DFT results

PBE+D3 gives clinopyroxene magnesium metagermanate (C2/c) a calculated smallest valence-to-conduction band gap at the same k-point of 2.869 eV. Measurements on MgGeO3 (Pbca) find an optical gap of 5.68 eV (polycrystal, 295 K, diffuse reflectance).

WC predicts that monoclinic ordered Hf0.5Ti0.5O2 (100) (C2/m) (10.1 Å film) has a calculated smallest valence-to-conduction band gap at the same k-point of 2.536 eV.

PBE predicts that the (11-20) surface of CsBrF6 (R-3) (11.9 Å film) has a calculated smallest valence-to-conduction band gap at the same k-point of 3.883 eV.

PBE predicts that the (110) surface of chalcopyrite CuAlSe2 (I-42d) (3.9 Å film) has a calculated smallest valence-to-conduction band gap at the same k-point of 2.558 eV. Measurements on bulk CuAlSe2 (I-42d) find a band gap of 2.67 eV (direct).

HSE06 predicts that SrCaPBr (P4/mmm) has a calculated smallest valence-to-conduction band gap at the same k-point of 0.528 eV.

PBEsol gives monoclinic CdO6TaV (Cm) a calculated smallest valence-to-conduction band gap at the same k-point of 2.131 eV.

r2SCAN+D3(BJ) predicts that tetragonal BaCdFSb (100) (P4/nmm) (7.0 Å film) has a calculated smallest valence-to-conduction band gap at the same k-point of 0.751 eV.

HSE06@PBE predicts that 6H-zinc sulfide has a calculated smallest valence-to-conduction band gap at the same k-point of 3.603 eV. Experimentally, ZnS (P63mc) has a band gap of 3.84 eV (6H).

HSE06 predicts that monoclinic Al5N6Sc (010) (C2/m) (8.8 Å film) has a calculated smallest valence-to-conduction band gap at the same k-point of 1.893 eV.

PBE0@PBE predicts that rhombohedral indium monotelluride (R3m) has a calculated smallest valence-to-conduction band gap at the same k-point of 1.171 eV. In experiments on InTe (tetragonal TlSe-type, I4/mcm), the band gap is 0.4 eV (77 K, scanning tunnelling spectroscopy).

PBEsol gives wurtzite mercury selenide (11-20) (P63mc) (4.3 Å film) a calculated smallest valence-to-conduction band gap at the same k-point of 1.431 eV. As measured, bulk HgSe (F-43m) has a band gap of 0.0 eV (zero-gap material).

PBE predicts that a sheet of WMoO6 (Amm2) (1 layer) (remark: doubtful: the gap is so narrow that the bands may be crossed or inverted) has a calculated smallest valence-to-conduction band gap at the same k-point of 0.907 eV.

HSE06@PBE predicts that ZrPtS2Se2 (Pm) has a calculated smallest valence-to-conduction band gap at the same k-point of 1.308 eV.

LDA predicts that 1T-hafnium disulfide (P-3m1) has a calculated smallest valence-to-conduction band gap at the same k-point of 1.618 eV.

PBE0@PBE gives monoclinic S8Sn3Zr (C2/m) a calculated smallest valence-to-conduction band gap at the same k-point of 2.554 eV.

r2SCAN gives rock-salt barium sulfide a calculated smallest valence-to-conduction band gap at the same k-point of 2.662 eV. When it is measured, the smallest direct gap is 3.94 eV (NaCl structure, 2 K, at X).

r2SCAN gives trigonal ClFLi2 (11-20) (P3m1) (14.2 Å film) a calculated smallest valence-to-conduction band gap at the same k-point of 6.191 eV.

PBE+D3(BJ) predicts that rock-salt potassium fluoride (110) (11.3 Å film) has a calculated smallest valence-to-conduction band gap at the same k-point of 4.697 eV. Measurements on bulk KF (Fm-3m) find a band gap of 10.5 eV.

rVV10 predicts that the (100) surface of GeSc2Se2Te2 (Imm2) (8.6 Å film) has a calculated smallest valence-to-conduction band gap at the same k-point of 0.581 eV.

optB88-vdW gives a (10-10) film of Al5GaN6 (about 9 Å thick ({11-20} on the underlying hexagonal axes), with Sc for the outermost Al) a calculated smallest valence-to-conduction band gap at the same k-point of 2.140 eV.

HSE06 predicts that the (100) surface of Ge2Si3 (C2/m) (9.8 Å film, hydrogen-capped) has a calculated smallest valence-to-conduction band gap at the same k-point of 1.650 eV.

PBE+D3(BJ) predicts that monoclinic HfPtS4 (C2/m) has a calculated smallest valence-to-conduction band gap at the same k-point of 0.744 eV.

HSE06@PBE gives monoclinic AlGa2Li3O6 (C2/m) a calculated smallest valence-to-conduction band gap at the same k-point of 3.538 eV.

PBE+D3 gives rhombohedral SSb2SeTe (R3m) a calculated smallest valence-to-conduction band gap at the same k-point of 0.478 eV.

optB88-vdW predicts that a nanosheet of orthorhombic tin monoxide (Pmn21) (2 layers) has a calculated smallest valence-to-conduction band gap at the same k-point of 2.281 eV. In experiments on bulk SnO (P4/nmm), the smallest direct gap is 2.5 eV.

WC gives trigonal BeS2SeZn2 (11-20) (P3m1) (5.6 Å film) a calculated smallest valence-to-conduction band gap at the same k-point of 2.567 eV.

HSE06@PBE gives Sb4SeTe5 (Cm) a calculated smallest valence-to-conduction band gap at the same k-point of 0.532 eV.

revPBE+D3(BJ) gives a nanosheet of rhombohedral cadmium chloride (R-3m) (2 layers) a calculated smallest valence-to-conduction band gap at the same k-point of 3.939 eV. In experiments on bulk CdCl2 (R-3m), the band gap is 6.4 eV (single crystal, near-normal-incidence reflectance).

HSE06 predicts that cubic Cs2F6NaSc (110) (Fm-3m) (12.1 Å film) has a calculated smallest valence-to-conduction band gap at the same k-point of 7.792 eV.

PBE0@PBE predicts that zircon-type BNbO4 has a calculated smallest valence-to-conduction band gap at the same k-point of 5.435 eV.

PBE+D3 gives the (110) surface of SnGeO4 (I41md) (4.7 Å film) a calculated smallest valence-to-conduction band gap at the same k-point of 1.891 eV.

LDA gives monoclinic Bi3SbTe6 (Cm) (remark: doubtful: the gap is so narrow that the bands may be crossed or inverted) a calculated smallest valence-to-conduction band gap at the same k-point of 0.144 eV.